With PBEsol, we obtain for NbTa₂TiO₈ (No. 71) (external pressure of 6 GPa) a mean atomic volume of 11 Å3/atom.
With HSE06, we obtain for TiZrO4 (R-3m) a calculated energy gap of 3.1 eV. As measured, TiZrO4 (alloy, Pbcn) has a band gap of 3.65 eV (diffuse reflectance at room temperature).